Calculated properties

Task: estimate the BEEF-vdW result for AgRh₃Sb₄Sr₂ (P-4m2, no. 115).
Answer: density of states within about 0.4 eV of the Fermi energy 0.580 states/eV per atom

Q: What does SOGGA give for Al₃Fe₂Pt (110) (P4/mmm, no. 123) (8.2 Å film)?
A: The WF is 4.82 eV.

Task: estimate the rVV10 result for a 2D sheet of HfScTe₄ (P2/m, no. 10) (2 layers).
Answer: density of states within about 0.2 eV of the Fermi energy 0.425 states/eV per atom

Q: What does DFT-PBEsol give for a (110) surface slab of Fe₂RhTi (about 8 Å thick, with Co for the outermost Fe)?
A: The magnetic moment is 0.95 μB per atom.

Q: What does DFT (r2SCAN) give for As₂Cs₂LiNa₃ (Pm, no. 6)?
A: The lattice parameter a is 7.167 Å, the unit-cell edge length b is 4.973 Å and the c-axis lattice parameter is 7.250 Å.

Task: estimate the MVS result for a substitutional Cd impurity at the Cu site in double perovskite CuIrO₆Sr₂ (1 in 5) (remark: not the ground state; doubtful).
Answer: density of states within about 0.4 eV of the Fermi energy 0.117 states/eV per atom, spin polarisation in the vicinity of the Fermi level 29.93 %, total magnetic moment per cell 11 Bohr magnetons and largest local spin magnetic moment μ_spin 1.578 Bohr magnetons

Q: What does hybrid DFT (HSE06) give for a neutral Zr-on-Hf antisite (next to 3 C and 3 N) in Hf3Zr3CN3 (Cm) (30-atom cell)?
A: The density of states within about 0.4 eV of the Fermi energy is 0.375 states/eV per atom.

Q: What does DFT (r2SCAN) give for a substitutional Se impurity at the Cl site in AgCl₆KOs (P312, no. 149) (1 in 18) (remark: doubtful: the cells may differ in a second way, such as a distortion that only some of them made, so their differences needn't come from the stated change)?
A: The substitution energy is 1.34 eV.

Task: estimate the r²SCAN+SOC result for a substitutional La impurity at the Ba site in Ba₂In₃MgPd₄ (C222, no. 21) (1 in 6).
Answer: density of states within about 0.4 eV of the Fermi energy 0.539 states/eV per atom

Q: What does DFT (LDA) give for AlCaInS₄ (Cmcm, no. 63)?
A: The theoretical largest energy gap near the Fermi level is 1.149 eV and the theoretical HOMO-LUMO energy gap ΔE_HL is 1.149 eV.

Task: estimate the HISS result for a neutral Fe vacancy in AsFe₂PSr (I4mm, no. 107) (25-atom cell).
Answer: density of states within about 0.4 eV of the Fermi energy 0.253 states/eV per atom

Q: What does MACE-MPA-0 (machine-learned potential) give for alpha-quartz GeO2 (P3221)?
A: The volume is 14.4 Å^3/atom.
As measured, it has a volume of 13.54 Å³/atom (298 K, diffraction).

Task: estimate the SevenNet-0 (machine-learned potential) result for the (001) surface of LaPdIn2 (Cmcm) (11.2 Å film).
Answer: surface formation energy 0.73 J/m2

Task: estimate the vdW-DF3-opt2 result for Te₆TiWZr (P312, no. 149) (remark: doubtful: the cell and its end members may not have kept one structure).
Answer: ΔH_mix relative to ZrTi₂Te₆ (P-31m) and ZrW₂Te₆ (P-31m) 5.361 meV/atom

Task: estimate the DFT (r2SCAN) result for Bi₄SeY₅ (I4/m, no. 87).
Answer: lattice parameter a 9.822 Å, c-axis lattice parameter 6.239 Å, theoretical density 7.501 g/cc, avg. NN distance r_NN 3.063 Å and minimum atomic pair distance r_min 3.023 Å

Q: What does hybrid DFT (HSE06) give for a 2D sheet of S₃Se₃TiZr₂?
A: The theoretical largest energy gap near the Fermi level is 1.052 eV and the theoretical HOMO-LUMO energy gap ΔE_HL is 1.052 eV.

Task: estimate the PET-OMAD-S (machine-learned potential) result for AgSr₂Zn (010) (Amm2, no. 38) (6.8 Å film).
Answer: surface formation energy 0.52 J/m2

Q: What does DFT (r2SCAN) give for a substitutional Li impurity at the Cu site in CuIrRhSi (F-43m, no. 216) (1 in 8)?
A: The substitution energy is -1.50 eV.

Task: estimate the rVV10 result for a substitutional Ga impurity at the vanadium site in MoSe₄V (P-3m1, no. 164) (1 in 6).
Answer: lattice parameter a 3.386 Å, c-axis lattice parameter 25.93 Å, mean dopant–neighbour distance over the 6 closest atoms 2.661 Å and change in cell volume per atom 1.244 %

Task: estimate the DFT (r2SCAN) result for a neutral Al vacancy (site 5 of 8) in Al₈As₅PSb₂ (Cm, no. 8) (32-atom cell).
Answer: mean outward relaxation of the nearest neighbours around the defect -0.165 Å and largest atomic shift in the host crystal 0.312 Å

Q: What does GAM give for Mg₂N₂Zn (100) (I4/mmm, no. 139) (9.4 Å film)?
A: The surface formation energy is 1.24 J/m2.

Task: estimate the hybrid DFT (HSE06) result for Ag₅PdSn₂ (P3m1, no. 156).
Answer: bulk modulus B 74 GPa

Task: estimate the DFT-PBEsol result for Co₆Ge₄ScSi₂ (10-11) (P6/mmm, no. 191) (3.7 Å film).
Answer: surface formation energy 1.85 J/m2

Q: What does DFT-PBEsol give for BeK₄P₂ (11-20) (R-3m, no. 166) (11.0 Å film)?
A: The electron affinity χ is 1.99 eV.

Task: estimate the vdW-DF2 result for La₄Se₅Y (I4/mmm, no. 139).
Answer: theoretical electronic band gap 0.00 eV

Task: estimate the DFT (r2SCAN) result for a neutral Al vacancy (site 2 of 6) in Al₆CuRu₃ (Amm2, no. 38) (30-atom cell).
Answer: mean outward relaxation of the nearest neighbours around the defect -0.039 Å and largest atomic shift in the host crystal 0.212 Å

Q: What does hybrid DFT (HSE06) give for BaGaO₈P₂ (C2/m, no. 12) (remark: doubtful: the average over energy may be far from the value at the Fermi level itself, and can even change the other way)?
A: The density of states within about 0.4 eV of the Fermi energy is 0.428 states/eV per atom.

Q: What does LDA (VWN) give for ordered MoGe₀.₅Si₁.₅ (110) (P4mm, no. 99) (9.1 Å film) (remark: doubtful: it includes the strain energy of another functional's geometry)?
A: The surface formation energy is 2.36 J/m2.

Q: What does HSE06+D3 give for ClIN₂Zr₂ (Pmm2, no. 25)?
A: The theoretical electronic band gap is 2.27 eV.

Q: What does hybrid DFT (HSE06) give for a neutral Br-on-Cl antisite in a sheet of ZrBrCl (36-atom cell, from the pure elements) (remark: doubtful: it includes the strain energy of another functional's geometry)?
A: The defect formation energy is 0.37 eV.

Task: estimate the optPBE-vdW result for VCr7 (Cmmm).
Answer: theoretical electronic band gap 0.00 eV

Q: What does DFT-PBEsol give for a (100) surface slab of NiPt₂W (about 10 Å thick ({110} on the underlying tetragonal axes))?
A: The lattice parameter a is 3.789 Å, the unit-cell edge length b is 7.739 Å, the avg. NN distance r_NN is 2.597 Å and the height difference Δz between the highest and lowest atoms is 7.603 Å.